First-principles data

When a neutral vacant aluminum site (Va_Al) (site 1 of 2) in tetragonal ordered Sc0.375Ga0.375Al0.25N in P-4 (32-site supercell, all Δμ = 0 relative to the elemental phases) is calculated with DFT (PBEsol) (remark: doubtful: the cell, or its vacuum, may be too small for this result), the ΔE_f is 9.1 eV.
We ran HSE06 hybrid DFT on Ag2AlGaTe4 in P21 and found that its enthalpy of formation is -0.4 eV atom⁻¹.
We ran r2SCAN meta-GGA on the (0 0 1) facet of orthorhombic Nb2Sn3 intermetallic in Cmce (7.1 Å slab) and found that its workfunction is 4.3 eV.
We ran MS-B86bl on a neutral interstitial argon atom (Ar_i) in tetragonal LaPt2Zn4 intermetallic in P42/mnm (28-atom simulation cell) and found that its mean density of states in a window of roughly ±0.4 eV centred on E_F is 0.344 states/eV per atom.
When chromium at the nickel position (Cr_Ni) in monoclinic Ni2VPO7 in Cm (sublattice concentration 1/6) is calculated with HSE06 hybrid DFT, the substitution energy is -1.9 eV.
When AgBGeO4 in I-4 is calculated with DFT (PBEsol), the bulk modulus K is 124 GPa.
We ran PET-OMat-S (machine-learned potential) on VRh2Ga in P4/mmm and found that its volume is 14 A^3/atom.
When Hg2Zn2S3Se in Cm is calculated with SOGGA11, the volume is 25 A^3/atom.
We ran HSE06 hybrid DFT on tungsten at the palladium position (W_Pd) in delta-Pd2Al3 (sublattice concentration 1/18) and found that its substitution energy is 4.1 eV.
We ran TPSS on selenium at the tellurium position (Se_Te) in a sheet of tungsten telluride WTe2 (dopant: Se, 4.17%) and found that its electron affinity (EA) is 3.7 eV.
We ran DFT (PBEsol) on a trigonal tantalum cobalt nickel silicide TaCo2NiSi5(11-20) slab in P3m1 (3.8 Å slab) and found that its workfunction is 4.8 eV.
We ran HSE06 hybrid DFT on orthorhombic TlPS3 in Immm and found that its unit-cell edge length a is 7.120 Å, its unit cell dimension b is 8.373 Å and its c-axis lattice parameter is 9.111 Å. In experiments on it, a = 6.892, b = 7.932, c = 9.019 Å (diffraction, on the paper's own axes).
We ran r2SCAN meta-GGA on the (1 0 0) facet of orthorhombic AuSnBi2 intermetallic in Pmmn (5.9 Å slab) and found that its specific surface energy is 0.4 J/m².
When chalcopyrite AgInS2 in I-42d is calculated with r2SCANh, the computed widest band gap in the vicinity of the Fermi level is 1.408 eV and the computed energy gap between occupied and unoccupied states is 1.408 eV. Measurements on it find a band gap of 1.9 eV (chalcopyrite, direct, at unspecified low temperature, electroreflectance).
When a monoclinic Sn6SSe5(0 1 0) slab in C2/m (18.9 Å slab) is calculated with r2SCAN meta-GGA, the average nearest-neighbor distance is 2.832 Å, the z_max − z_min of the slab's atomic positions is 16.97 Å and the minimum atomic pair distance r_min is 2.655 Å.
When the (010) surface of Ti3Cu2Al4 in C2/m (8.5 Å film) is calculated with PET-MAD-S 1.6 (machine-learned potential), the specific surface energy is 1.8 J/m².